DFT results

Q: What does PBE give for a neutral vacancy on the Sn sublattice (site 1 of 2) in Sn₂HfGeO₈ in Pm, No. 6 (cell size N_atoms = 24)?
A: The maximum spin magnetic moment on a single atom is 0.637 Bohr magnetons.

Task: estimate the PBEsol result for the (001) surface of Ni in Fm-3m (5.2 Å film).
Answer: net magnetization 0.7 Bohr magnetons per atom

Q: What does PBEsol give for TiMo₂WGe₈ (titanium molybdenum tungsten germanide) in Pm, No. 6?
A: The density ρ is 8.862 g/cm³, the mean nearest-neighbour distance is 2.586 angstrom, the cell length a is 6.375 angstrom, the cell parameter along the b axis is 3.417 angstrom, the length of lattice vector c is 8.643 angstrom and the conventional-cell β is 90.05 degrees.

Task: estimate the PET-OMat-S (machine-learned potential) result for the (110) NaCl-type LuSe surface (film 4.0 angstroms in thickness).
Answer: surface energy per unit area 0.7 J/m2

Task: estimate the PBE result for Nb-site Ta in a sheet of NbTe₂ (niobium telluride) (1 of 12 replaced).
Answer: energy of substitution 0.3 eV

Task: estimate the PBE+D3(BJ) result for a sheet of MoWS4 in C2/m (2 layers).
Answer: cleaving energy 0.6 J/m2

Task: estimate the PBEsol result for the (110) surface of γ-CuI in F-43m (14.7 Å film).
Answer: computed minimum direct energy gap 1.452 eV
In the lab, bulk CuI (F-43m) shows a band gap of 2.95 eV.

Task: estimate the SevenNet-0 (machine-learned potential) result for the (110) facet of Ti-Nb-Ru compound TiNbRu₂ in Fm3̄m, No. 225 (film 6.6 angstroms in thickness).
Answer: surface energy per unit area 1.5 J/m2

Q: What does MS2 give for InAl₃C₃ (indium aluminum carbide) in P6̄m2, No. 187?
A: The density of electronic states g(E) within roughly 0.4 eV on either side of the Fermi level is 0.234 states/eV per atom.

Q: What does PBE give for Co₄Mn₃WP₄ (cobalt manganese tungsten phosphide) in Pm, No. 6?
A: The density ρ is 8.470 g/cm³, the mean nearest-neighbour distance is 2.276 angstrom, the cell length a is 5.887 angstrom, the cell parameter along the b axis is 3.506 angstrom, the length of lattice vector c is 6.728 angstrom and the conventional-cell β is 90.15 degrees.

Q: What does MS2 give for Ti2TaNbSi8 in Pm (remark: doubtful: it includes the strain energy of another functional's geometry)?
A: The ΔE_mix vs. P21/m TiNbSi₄ and P21/m TiTaSi₄ is -0.343 meV per atom.

Q: What does LDA give for the (111) surface of Tl2SnCl6 in Fm-3m (5.9 Å film)?
A: The CBM depth below vacuum is 5.1 eV.

Q: What does PBEsol give for NiNbO₄ (nickel niobium oxide) in P2/c, No. 13?
A: The E_form is -1.8 eV atom⁻¹.

Q: What does LAK give for Cs₁₂Bi₃Sb (cesium bismuth antimonide) in Pm3̄m, No. 221?
A: The volume per atom is 53 Å^3/atom.

Task: estimate the r2SCAN result for a neutral H vacancy in epsilon-HfH2 in I4/mmm (24-atom cell).
Answer: average outward movement of the atoms coordinating the defect site -0.030 angstrom and maximum displacement of a host atom from its unrelaxed position 0.040 angstrom

Task: estimate the PBEsol result for the (010) ZrGa2-type Al₂Ti surface (film 6.1 angstroms in thickness) (remark: doubtful: the k-mesh, or the interpolation on it, may be too coarse).
Answer: density of electronic states g(E) within roughly 0.2 eV on either side of the Fermi level 0.426 states/eV per atom